Calculated properties

α-GeS by r2SCAN+rVV10 => pressure coefficient of the highest-frequency mode -1.2 cm-1/GPa, γi of the highest-frequency mode -0.10, minimum mode Grüneisen parameter for frequencies at or above 50 cm-1 -0.9, elastic bulk modulus 26 GPa; vs measured: bulk modulus = 40.7 GPa (alpha-SnS type)
MgTi3N (Pm-3m) by DFT (r2SCAN) => pressure coefficient of the highest-frequency mode 7.8 cm-1/GPa, γi of the highest-frequency mode 1.91, minimum mode Grüneisen parameter for frequencies at or above 50 cm-1 0.88, elastic bulk modulus 149 GPa
åkermanite-type Sr₂CuSi₂O₇ by DFT (r2SCAN) => pressure coefficient of the highest-frequency mode 6.0 cm-1/GPa, γi of the highest-frequency mode 0.56, minimum mode Grüneisen parameter for frequencies at or above 50 cm-1 -2.9, elastic bulk modulus 96 GPa
Sc₃Te₂S₂ (C2/m, No. 12) by DFT (r2SCAN) => pressure coefficient of the highest-frequency mode 6.8 cm-1/GPa, γi of the highest-frequency mode 1.37, minimum mode Grüneisen parameter for frequencies at or above 50 cm-1 0.5, elastic bulk modulus 60 GPa
indium selenide (In₂Se₃) (Imm2, No. 44) by r2SCAN+rVV10 => pressure coefficient of the highest-frequency mode 4.7 cm-1/GPa, γi of the highest-frequency mode 0.58, minimum mode Grüneisen parameter for frequencies at or above 50 cm-1 -0.1, elastic bulk modulus 29 GPa; vs measured: In2Se3 (beta' (monoclinic, layered), C2/m): bulk modulus = 41.7 GPa (powder, synchrotron XRD in diamond anvil cell)
beta-MoSi₂ by DFT (r2SCAN) => pressure coefficient of the highest-frequency mode 2.8 cm-1/GPa, γi of the highest-frequency mode 1.48, minimum mode Grüneisen parameter for frequencies at or above 50 cm-1 0.44, elastic bulk modulus 221 GPa; vs measured: MoSi2 (tetragonal, I4/mmm): bulk modulus = 193.5 GPa (sample density 6.041 g/cm3, about 97% dense)
Pd-In compound Pd₃In (Pm3̄m, No. 221) by DFT (r2SCAN) => pressure coefficient of the highest-frequency mode 3.3 cm-1/GPa, γi of the highest-frequency mode 2.70, minimum mode Grüneisen parameter for frequencies at or above 50 cm-1 2.7, elastic bulk modulus 160 GPa
NiCuSb2 (P-3m1) by DFT (r2SCAN) => pressure coefficient of the highest-frequency mode 5.8 cm-1/GPa, γi of the highest-frequency mode 2.60, minimum mode Grüneisen parameter for frequencies at or above 50 cm-1 1.8, elastic bulk modulus 101 GPa
strontium aluminum hydride (SrAl₂H₂) (P3̄m1, No. 164) by DFT (r2SCAN) => pressure coefficient of the highest-frequency mode 3.7 cm-1/GPa, γi of the highest-frequency mode 0.11, minimum mode Grüneisen parameter for frequencies at or above 50 cm-1 0.02, elastic bulk modulus 42 GPa
magnesium copper phosphide (MgCuP) (Pnma, No. 62) by DFT (r2SCAN) => pressure coefficient of the highest-frequency mode 4.7 cm-1/GPa, γi of the highest-frequency mode 1.40, minimum mode Grüneisen parameter for frequencies at or above 50 cm-1 1.09, elastic bulk modulus 101 GPa
Nb₂Te₃O₁₁ (P2₁2₁2, No. 18) by DFT (r2SCAN) => pressure coefficient of the highest-frequency mode 5.0 cm-1/GPa, γi of the highest-frequency mode 0.30, minimum mode Grüneisen parameter for frequencies at or above 50 cm-1 -1.3, elastic bulk modulus 56 GPa
WSeS (P3̄m1, No. 164) by r2SCAN+rVV10 => pressure coefficient of the highest-frequency mode 3.5 cm-1/GPa, γi of the highest-frequency mode 0.33, minimum mode Grüneisen parameter for frequencies at or above 50 cm-1 0.17, elastic bulk modulus 41 GPa
Y-Ni-Ga compound Y₂Ni₂Ga (Immm, No. 71) by DFT (r2SCAN) => pressure coefficient of the highest-frequency mode 4.6 cm-1/GPa, γi of the highest-frequency mode 2.18, minimum mode Grüneisen parameter for frequencies at or above 50 cm-1 0.6, elastic bulk modulus 98 GPa
CsNa₃Li₁₂Ge₄O₁₆ (I4/m, No. 87) by DFT (r2SCAN) => pressure coefficient of the highest-frequency mode 6.8 cm-1/GPa, γi of the highest-frequency mode 0.62, minimum mode Grüneisen parameter for frequencies at or above 50 cm-1 -0.2, elastic bulk modulus 71 GPa
rock-salt TmBi by r2SCAN+rVV10 => pressure coefficient of the highest-frequency mode 3.9 cm-1/GPa, γi of the highest-frequency mode 2.10, minimum mode Grüneisen parameter for frequencies at or above 50 cm-1 2.1, elastic bulk modulus 63 GPa
copper mercury gallium selenide (CuHg₂GaSe₄) (I4̄2m, No. 121) by r2SCAN+rVV10 => pressure coefficient of the highest-frequency mode 6.3 cm-1/GPa, γi of the highest-frequency mode 1.69, minimum mode Grüneisen parameter for frequencies at or above 50 cm-1 -0.5, elastic bulk modulus 62 GPa
Heusler Ni₂HfGa by DFT (r2SCAN) => pressure coefficient of the highest-frequency mode 2.3 cm-1/GPa, γi of the highest-frequency mode 2.07, minimum mode Grüneisen parameter for frequencies at or above 50 cm-1 2.03, elastic bulk modulus 177 GPa
YAl3O6 (C2/c) by DFT (r2SCAN) => pressure coefficient of the highest-frequency mode 4.0 cm-1/GPa, γi of the highest-frequency mode 0.77, minimum mode Grüneisen parameter for frequencies at or above 50 cm-1 0.35, elastic bulk modulus 170 GPa
bismuth indium selenide (Bi₄InSe₇) (P3̄m1, No. 164) by r2SCAN+rVV10 => pressure coefficient of the highest-frequency mode 2.4 cm-1/GPa, γi of the highest-frequency mode 0.42, minimum mode Grüneisen parameter for frequencies at or above 50 cm-1 0.42, elastic bulk modulus 32 GPa
Y-Mg-Ni compound YMg₂Ni₉ (R3̄m, No. 166) by DFT (r2SCAN) => pressure coefficient of the highest-frequency mode 4.9 cm-1/GPa, γi of the highest-frequency mode 2.14, minimum mode Grüneisen parameter for frequencies at or above 50 cm-1 -0.1, elastic bulk modulus 148 GPa
HfCuSiAs (P4/nmm, No. 129) by DFT (r2SCAN) => pressure coefficient of the highest-frequency mode 3.3 cm-1/GPa, γi of the highest-frequency mode 1.39, minimum mode Grüneisen parameter for frequencies at or above 50 cm-1 1.01, elastic bulk modulus 134 GPa
CuGaSeS (I2₁2₁2₁, No. 24) by DFT (r2SCAN) => pressure coefficient of the highest-frequency mode 6.5 cm-1/GPa, γi of the highest-frequency mode 1.52, minimum mode Grüneisen parameter for frequencies at or above 50 cm-1 -1.0, elastic bulk modulus 77 GPa
Co-Pd compound CoPd₇ (I4/mmm, No. 139) by DFT (r2SCAN) => pressure coefficient of the highest-frequency mode 3.0 cm-1/GPa, γi of the highest-frequency mode 2.40, minimum mode Grüneisen parameter for frequencies at or above 50 cm-1 2.3, elastic bulk modulus 178 GPa
chalcopyrite ZnSiN₂ by DFT (r2SCAN) => pressure coefficient of the highest-frequency mode 5.1 cm-1/GPa, γi of the highest-frequency mode 1.24, minimum mode Grüneisen parameter for frequencies at or above 50 cm-1 0.54, elastic bulk modulus 217 GPa
ordered Ga₀.₁₂₅Al₀.₈₇₅N (Cm, No. 8) by DFT (r2SCAN) => pressure coefficient of the highest-frequency mode 4.0 cm-1/GPa, γi of the highest-frequency mode 1.11, minimum mode Grüneisen parameter for frequencies at or above 50 cm-1 -0.18, elastic bulk modulus 209 GPa
K3(B12H12)I (R-3m) by DFT (r2SCAN) => pressure coefficient of the highest-frequency mode 20.6 cm-1/GPa, γi of the highest-frequency mode 0.13, minimum mode Grüneisen parameter for frequencies at or above 50 cm-1 0.06, elastic bulk modulus 16 GPa
GeTe (Pnma, No. 62) by r2SCAN+rVV10 => pressure coefficient of the highest-frequency mode -2.8 cm-1/GPa, γi of the highest-frequency mode -0.33, minimum mode Grüneisen parameter for frequencies at or above 50 cm-1 -1.0, elastic bulk modulus 22 GPa; vs measured: GeTe (R3m): bulk modulus = 49.9 GPa
Cu2GaAlO4 (P-3m1) by DFT (r2SCAN) => pressure coefficient of the highest-frequency mode 4.8 cm-1/GPa, γi of the highest-frequency mode 1.05, minimum mode Grüneisen parameter for frequencies at or above 50 cm-1 -1.8, elastic bulk modulus 173 GPa
Cd₂GeSiAs₄ (I4̄, No. 82) by r2SCAN+rVV10 => pressure coefficient of the highest-frequency mode 7.5 cm-1/GPa, γi of the highest-frequency mode 1.33, minimum mode Grüneisen parameter for frequencies at or above 50 cm-1 0.0, elastic bulk modulus 67 GPa
SrAlSiH (P3m1, No. 156) by DFT (r2SCAN) => pressure coefficient of the highest-frequency mode 9.5 cm-1/GPa, γi of the highest-frequency mode 0.38, minimum mode Grüneisen parameter for frequencies at or above 50 cm-1 0.01, elastic bulk modulus 52 GPa
BaBi₆O₄(PO₄)₄ (P1̄, No. 2) by DFT (r2SCAN) => pressure coefficient of the highest-frequency mode 6.3 cm-1/GPa, γi of the highest-frequency mode 0.38, elastic bulk modulus 63 GPa
LaCrAsO (P4/nmm, No. 129) by DFT (r2SCAN) => pressure coefficient of the highest-frequency mode 5.0 cm-1/GPa, γi of the highest-frequency mode 0.91, minimum mode Grüneisen parameter for frequencies at or above 50 cm-1 0.64, elastic bulk modulus 77 GPa